When SrCa2LaNi (P4/mmm) is calculated with OFR2, the volume is 35.3 Å³ per atom.

When Ag3PtCu2Al2 (Fmmm) is calculated with EAM (force field) (remark: doubtful: it relaxed to a cell whose proportions differ from the given one's by over 8%), the volume is 15.3 Å³ per atom.

We ran DFT-PBEsol on Ga3AlPAs3 (R3m) (-1.2% biaxial strain in the (11-20) plane) and found that its volume is 21.7 Å³ per atom.

We ran PET-OMat-S+D3(BJ) (machine-learned potential) on MgGaAlSeS2Te (P1) (-0.8% biaxial strain parallel to (001)) and found that its volume is 24.6 Å³ per atom.

When TiAlSi (Cmcm) is calculated with DFT (r2SCAN), the volume is 14.9 Å³ per atom.

When Pt3In2Cu (P-3m1) is calculated with DFT-PBEsol, the volume is 16.4 Å³ per atom.

When RuCoNiAl3 (P4mm) (-2% biaxial strain parallel to (110)) is calculated with DFT (r2SCAN), the volume is 11.8 Å³ per atom.

We ran r2SCAN-L on caesium hexachloroniobate(V) (R-3) (4 GPa) and found that its volume is 24.4 Å³ per atom.

We ran rVV10 on NbMo3S4Se2Te2 (P3m1) and found that its volume is 21.3 Å³ per atom.

We ran rVV10 on InAl3Se4 (P6_3mc) (1.5 GPa) and found that its volume is 25.7 Å³ per atom.

When KNaLiVTe4 (I-4) is calculated with SevenNet-l3i5 (machine-learned potential), the volume is 33.0 Å³ per atom.

We ran DFT (r2SCAN) on Ba4Si2SeS7 (P1) and found that its volume is 27.7 Å³ per atom.

We ran HSE06+D3(BJ) on β-vanadia (+2.4% [100] uniaxial strain) and found that its volume is 11.3 Å³ per atom. Experimentally, unstrained V2O5 (Pmmn) has a volume of 12.65 Å³/atom (diffraction).

When CaLaRu2Sn2 (P4mm) is calculated with DFT (LDA), the volume is 23.1 Å³ per atom.

When PbN3Cl (P2_1/m) (+2.4% [001] uniaxial strain) is calculated with SevenNet-l3i5 (machine-learned potential) (remark: doubtful: it relaxed to a cell whose proportions differ from the given one's by over 8%), the volume is 18.6 Å³ per atom.

We ran DFT (r2SCAN) on Hg4S3Te (P3m1) and found that its volume is 28.3 Å³ per atom.